compound	space group	case	theory	remark	result	expt.
ordered W0.25Mo0.75Te0.25S1.75	Pm	-	PBE+D3(BJ)	-	density of electronic states g(E) within roughly 0.4 eV on either side of the Fermi level 0.316 states/eV per atom; E_mix (ref. WMo3Te8 and WMo3S8, both Pm) -15.10 meV atom⁻¹	-
LaIrSi3(100)	I4mm	thickness t = 8.5 Å	GGA-PBE	doubtful: it includes the strain energy of another functional's geometry	E_surf 1.23 J m-2	-
MoFe2B4(001)	Immm	thickness t = 18.7 Å	r²SCAN	doubtful	work function Φ 4.35 eV	-
In2AlP3(10-10)	P-3m1	thickness t = 6.6 Å	PET-OMAD-S (machine-learned potential)	-	E_surf 0.60 J m-2	-
eta2-AlCu	C2/m	neutral copper on the aluminum site (Cu_{Al}) (next to 5 Al and 6 Cu), 30 atoms per supercell	GGA-PBEsol	-	density of electronic states g(E) within roughly 0.4 eV on either side of the Fermi level 0.216 states/eV per atom	-
ordered Cd0.25Zn0.75O	P3m1	neutral zinc vacancy (V_{Zn}) (site 3 of 3), relative to the pure elements, supercell of 32 atoms	GGA-PBE	-	formation energy 5.08 eV	-
t-HfO2	-	-	CHGNet 0.3.0 (machine-learned potential)	-	atomic volume 11.3 A^3/atom	HfO2 (P21/c): volume = 11.53 Å³/atom (diffraction)
SrMg2N2(11-20)	P-3m1	thickness t = 7.3 Å	GGA-PBE	-	IP 3.37 eV	-